Simulation summary

| Formula | Symmetry | Method | Result | experimental value |
|---|---|---|---|---|
| HoTa4C5 | #166 | DFT (PBE) | shear elastic modulus 194 GPa; elastic modulus 471 GPa | - |
| CrO2·H2O | #1 | r2SCAN meta-GGA | average volume per atom 9.5 Å³ per atom | - |
| BaPtSi3 | #107 | r2SCAN meta-GGA | formation energy -0.64 eV/atom | - |
| ZrNbP(10-10) surface | #186 | r2SCAN meta-GGA | electron work function 4.38 eV | - |
| MgZrIrGa | #216 | r2SCAN meta-GGA | formation energy -0.64 eV/atom | - |
| FeOCl-type zirconium nitride iodide | - | vdW-DF-cx | formation energy -1.51 eV/atom | - |
| A15 Ta3Au | #223 | r2SCAN meta-GGA | average volume per atom 17.7 Å³ per atom | volume 17.78 Å³/atom (diffraction) |
| BeSiO3 | #72 | HSE06 hybrid DFT | average volume per atom 10.6 Å³ per atom | - |